Compound	Space group	Case	lab value	Functional	Remark	Result
tetragonal NbSi4W	P4/nmm	-	-	DFT-PBEsol	without LO-TO splitting	maximum zone-center phonon frequency (no LO-TO splitting) 426 cm-1
Sr2GaAl	R3m	-	-	HSE06+D3(BJ)	-	compression modulus 29 GPa
cubic lanthanum ferrite	Pm-3m	-	LaFeO3 (Pnma): formation enthalpy = -2.848 eV/atom (298 K)	BLYP	doubtful: it includes the strain energy of another functional's geometry	ΔEf -2.54 eV per atom
rhombohedral GeMgO6Sc2	R3	-	-	DFT-r2SCAN	-	mean atomic volume 10.6 A^3/atom
BaAuSn3	I4mm	-	-	r2SCAN+SOC	doubtful: it includes the strain energy of another functional's geometry	ΔEf -0.57 eV per atom
orthorhombic HgPb3Sn2Te6	Amm2	-	-	rev-vdW-DF2	-	mean atomic volume 34.3 A^3/atom
Nb10SnPb	C2/m	-	-	DFT-PBEsol	doubtful: it relaxed to a cell whose proportions differ from the given one's by over 8%	ΔEf -0.03 eV per atom
alpha-tungsten trioxide	P4/nmm	-	volume = 13.83 Å³/atom (diffraction)	optB88-vdW	-	mean atomic volume 14.0 A^3/atom
monoclinic HfSi6TaTi	P2	-	-	DFT-PBEsol	-	density of states N(E) averaged over approximately EF ± 0.2 eV 0.280 states/eV per atom; GH 133.4 GPa; isotropic Young's modulus in the Voigt–Reuss–Hill (VRH) scheme 315.4 GPa; Voigt-Reuss-Hill Poisson ratio ν_VRH 0.183; polycrystalline P-wave velocity 6.873 km/s; polycrystalline transverse sound velocity 4.283 km/s
tetragonal NiRh5	P4/mmm	uniaxial strain ∥ [001]: -2%	-	AM05	-	mean atomic volume 12.8 A^3/atom
tetragonal HfIr2Si2	I4/mmm	-	-	PET-OMat-S (machine-learned potential)	-	lowest ω_opt(Γ) (< 0 if imaginary) 55.16 cm-1
tetragonal AlTaY	P4/nmm	-	-	HSE12s+SOC	-	theoretical E_gap 0.00 eV
Ag2LiAsSe4	I-4	-	-	DFT-PBEsol	-	ΔEf -0.24 eV per atom
monoclinic Au2O6ScY	P2/m	-	-	r2SCAN+rVV10	-	theoretical E_gap 0.47 eV
monoclinic BaBiO6SbSr	Cm	-	-	DFT (LDA)	-	mean atomic volume 15.0 A^3/atom
orthorhombic N6Sr	Fddd	-	-	RS-DDH	-	theoretical E_gap 6.55 eV
InAl3P4	P3m1	+2.25% shear strain between [0001] and [1-100]	-	DFT-HSE06	-	theoretical E_gap 2.17 eV
rhombohedral Ge2InSbSe5	R3m	-	-	rVV10	-	ΔEf -0.30 eV per atom
tetragonal MgNiP	P4/nmm	-	-	DFT-HSE06	-	ΔEf -0.64 eV per atom
orthorhombic Mg2O4Zr	Pbam	-	-	DFT-PBEsol	-	theoretical min. direct gap 3.807 eV
Li4ZnCuAl2	Cmmm	-	-	DFT-HSE06	without LO-TO splitting	maximum zone-center phonon frequency (no LO-TO splitting) 433 cm-1
RbBaSbCl6	P312	-	-	DFT (LDA)	doubtful: it relaxed to a cell whose proportions differ from the given one's by over 8%	compression modulus 19 GPa
tetragonal BNaO4Ti	I-4	-	-	DFT-HSE06	-	theoretical min. direct gap 5.939 eV
monoclinic AgSe2Y	C2/m	+0.5% equibiaxial strain in (010)	-	DFT-HSE06	-	theoretical min. direct gap 2.650 eV
tetragonal Ga2SiTe	I-42d	-	-	HISS+SOC	-	theoretical E_gap 1.46 eV
tetragonal Ba4BiITe2	I4/mmm	-	-	DFT-r2SCAN	-	ρ_calc 5.238 g/cm³; mean nearest-neighbor separation 3.500 Å; length of lattice vector a 7.103 Å; c-axis length 14.33 Å; average distance from the Bi site to its 6 nearest neighbors 3.505 Å
TiWS2Te2	P-6m2	-	-	DFT-PBEsol	-	largest on-site spin moment 0.214 μB
Zr3Pd4Bi2As2	I-42m	-	-	DFT-PBEsol	-	elastic modulus C44 41.82 GPa; highest Γ-point phonon frequency of the simulation cell 230.7 cm-1; mixing energy relative to Zr3Pd4As4 and Zr3Pd4Bi4 in the I-42m structure 40.81 meV/atom; Voigt-Reuss-Hill Poisson ratio ν_VRH 0.349; polycrystalline P-wave velocity 4.256 km/s; polycrystalline transverse sound velocity 2.048 km/s
tetragonal AgBO4Sn	I-4	-	-	MACE-MPA-0 (machine-learned potential)	-	elastic modulus C44 17.80 GPa; Voigt-Reuss-Hill Poisson ratio ν_VRH 0.390; polycrystalline P-wave velocity 4.550 km/s; polycrystalline transverse sound velocity 1.935 km/s; Debye temperature (elastic) 270.8 K
orthorhombic CaGePRu2	Fmm2	-	-	SCAN+rVV10	-	theoretical E_gap 0.00 eV
trigonal Ba3OS2	P-3m1	-	-	DFT (LDA)	-	ΔEf -2.40 eV per atom
rhombohedral Br6GeK2Sn	R3	-	-	DFT-r2SCAN	-	elastic modulus C44 4.41 GPa; Voigt-Reuss-Hill Poisson ratio ν_VRH 0.307; polycrystalline P-wave velocity 1.672 km/s; polycrystalline transverse sound velocity 0.882 km/s; Debye temperature (elastic) 87.36 K